{"compound": "Fr2NaTlF6", "space_group": "Fm-3m", "system": "O at the F position (OF), 16.7% O", "method": "r2SCAN meta-GGA", "lattice constant a [Å]": 9.100, "mean distance from the doped site to its 2 nearest neighbours [Å]": 2.332, "change in volume per atom [%]": -0.160}
{"compound": "NbNi2Si2", "space_group": "I4/mmm", "method": "r2SCAN meta-GGA", "lattice constant a [Å]": 3.587, "lattice constant c [Å]": 9.917, "density [g/cm³]": 6.934, "mean distance to the nearest neighbour [Å]": 2.342, "shortest distance between two atoms [Å]": 2.231}
{"compound": "Nb2WS6", "space_group": "C2/m", "method": "r2SCAN+D3(BJ)", "lattice constant a [Å]": 15.53, "lattice constant b [Å]": 3.345, "lattice constant c [Å]": 7.079, "density [g/cm³]": 5.381, "mean distance to the nearest neighbour [Å]": 2.417, "β of the conventional cell [°]": 109.4}
{"compound": "NaMnSi2O6", "space_group": "C2/c", "system": "Sn at the Mn position (SnMn), 1 in 4", "method": "HSE06 hybrid DFT", "lattice constant a [Å]": 9.687, "lattice constant b [Å]": 8.827, "lattice constant c [Å]": 5.369, "mean distance from the doped site to its 6 nearest neighbours [Å]": 2.058, "change in volume per atom [%]": 3.353}
{"compound": "Sr6ZnIn", "space_group": "C2/m", "method": "DFT (PBEsol)", "lattice constant a [Å]": 8.036, "lattice constant b [Å]": 8.044, "lattice constant c [Å]": 10.90}
{"compound": "Ti3Rh", "space_group": "Cmcm", "system": "Zr at the Ti position (ZrTi) (site 1 of 2), 1 in 24", "method": "r2SCAN meta-GGA", "lattice constant a [Å]": 6.421, "lattice constant b [Å]": 8.920, "lattice constant c [Å]": 4.409, "mean distance from the doped site to its 14 nearest neighbours [Å]": 2.944, "change in volume per atom [%]": 1.116}
{"compound": "TaPt2Ni", "space_group": "Pmmn", "method": "r2SCAN meta-GGA", "lattice constant a [Å]": 4.439, "lattice constant b [Å]": 5.433, "lattice constant c [Å]": 4.802, "density [g/cm³]": 18.06, "mean distance to the nearest neighbour [Å]": 2.675, "shortest distance between two atoms [Å]": 2.667}
{"compound": "α-tin", "system": "substitutional Rh (RhSn), 1 in 32", "method": "r2SCAN meta-GGA", "lattice constant a [Å]": 6.526, "mean distance from the doped site to its 4 nearest neighbours [Å]": 2.564, "change in volume per atom [%]": -1.868}
{"compound": "zirconium disilicide", "space_group": "C2/c", "system": "Ga at the Si position (GaSi) (next to 2 Si and 6 Zr), 1 in 20", "method": "r2SCAN meta-GGA", "lattice constant a [Å]": 3.697, "lattice constant b [Å]": 14.88, "lattice constant c [Å]": 3.671, "mean distance from the doped site to its 8 nearest neighbours [Å]": 2.746, "change in volume per atom [%]": 0.449}
{"compound": "Pt7Cu", "space_group": "Fm-3m", "system": "In at the Cu position (InCu), 1 in 4", "method": "r2SCAN meta-GGA", "lattice constant a [Å]": 7.841, "mean distance from the doped site to its 12 nearest neighbours [Å]": 2.817, "change in volume per atom [%]": 1.365}
{"compound": "InGa2P2As", "space_group": "P3m1", "system": "Se at the As position (SeAs) (site 2 of 2), 1 in 6", "method": "r2SCAN meta-GGA", "lattice constant a [Å]": 4.034, "lattice constant c [Å]": 19.70, "mean distance from the doped site to its 4 nearest neighbours [Å]": 2.616, "change in volume per atom [%]": 1.136}
{"compound": "tetragonal strontium titanate", "system": "Bi at the Sr position (BiSr), 25% Bi", "method": "r2SCAN meta-GGA", "lattice constant a [Å]": 5.539, "lattice constant c [Å]": 7.898, "change in volume per atom [%]": 1.662}
{"compound": "alpha-PbO", "space_group": "P4/nmm", "system": "Ru substituting for Pb, 1 in 16", "method": "r2SCAN+rVV10", "lattice constant a [Å]": 3.983, "lattice constant c [Å]": 4.932, "mean distance from the doped site to its 4 nearest neighbours [Å]": 2.006, "change in volume per atom [%]": -1.349}
{"compound": "BiInO3", "space_group": "Pnma", "method": "HSE06 hybrid DFT", "lattice constant a [Å]": 6.036, "lattice constant b [Å]": 8.104, "lattice constant c [Å]": 5.588, "density [g/cm³]": 9.034, "mean distance to the nearest neighbour [Å]": 2.176, "shortest distance between two atoms [Å]": 2.168, "experimental value": "a = 5.955, b = 8.386, c = 5.602 Å (diffraction, on the paper's own axes)"}
{"compound": "Cd4Zn2Se3Te3", "space_group": "P3m1", "system": "Cu at the Cd position (CuCd) (site 3 of 4), 1 in 12", "method": "r2SCAN meta-GGA", "lattice constant a [Å]": 4.335, "lattice constant c [Å]": 21.53, "mean distance from the doped site to its 4 nearest neighbours [Å]": 2.512, "change in volume per atom [%]": -2.030}
{"compound": "Rb2NaRhF6", "space_group": "Fm-3m", "method": "HSE06 hybrid DFT", "lattice constant a [Å]": 8.547, "density [g/cm³]": 4.370, "mean distance to the nearest neighbour [Å]": 2.220, "shortest distance between two atoms [Å]": 1.979, "experimental value": "a = 8.492 Å (diffraction), density = 4.42 g/cm³ (elpasolite, powder)"}
{"compound": "LaZrNi4Ga2", "space_group": "P-6m2", "method": "r2SCAN meta-GGA", "lattice constant a [Å]": 4.124, "lattice constant c [Å]": 8.769}
{"compound": "Ba3Pt7Ga2", "space_group": "C2/m", "method": "r2SCAN meta-GGA", "lattice constant a [Å]": 9.956, "lattice constant b [Å]": 5.747, "lattice constant c [Å]": 9.180, "density [g/cm³]": 13.00, "mean distance to the nearest neighbour [Å]": 2.754, "β of the conventional cell [°]": 111.2}
{"compound": "alpha-zinc orthovanadate", "system": "Bi at the vanadium position (Bi_V), 1 in 4", "method": "r2SCAN meta-GGA", "lattice constant a [Å]": 6.133, "lattice constant b [Å]": 11.73, "lattice constant c [Å]": 8.334, "mean distance from the doped site to its 4 nearest neighbours [Å]": 2.012, "change in volume per atom [%]": 4.127}
{"compound": "Ga8TeSe5S2", "space_group": "P1", "system": "Ge substituting for Ga (site 6 of 8), 1 in 16", "method": "rVV10", "lattice constant a [Å]": 3.865, "lattice constant b [Å]": 6.670, "lattice constant c [Å]": 16.56, "mean distance from the doped site to its 4 nearest neighbours [Å]": 2.586, "change in volume per atom [%]": 0.813}
{"compound": "Sr3Pt7Au2", "space_group": "C2/m", "method": "r2SCAN meta-GGA", "lattice constant a [Å]": 9.550, "lattice constant b [Å]": 5.514, "lattice constant c [Å]": 9.550}
{"compound": "Zr2Ni12Si7", "space_group": "P-3", "system": "As at the Si position (AsSi) (6-fold site), 1 in 14", "method": "r2SCAN meta-GGA", "lattice constant a [Å]": 9.156, "lattice constant c [Å]": 3.557, "mean distance from the doped site to its 6 nearest neighbours [Å]": 2.303, "change in volume per atom [%]": 0.605}
{"compound": "Ti2RhCo5", "space_group": "I4/mmm", "system": "Al at the Co position (AlCo) (next to 8 Co and 4 Ti), 1 in 20", "method": "DFT (PBEsol)", "lattice constant a [Å]": 5.120, "lattice constant c [Å]": 7.094, "mean distance from the doped site to its 12 nearest neighbours [Å]": 2.598, "change in volume per atom [%]": 1.180}
{"compound": "Cu2ZnSnS4", "space_group": "I-42m", "system": "O substituting for S, 1 in 16", "method": "r2SCAN meta-GGA", "lattice constant a [Å]": 5.368, "lattice constant c [Å]": 10.73, "mean distance from the doped site to its 4 nearest neighbours [Å]": 2.130, "change in volume per atom [%]": -2.469}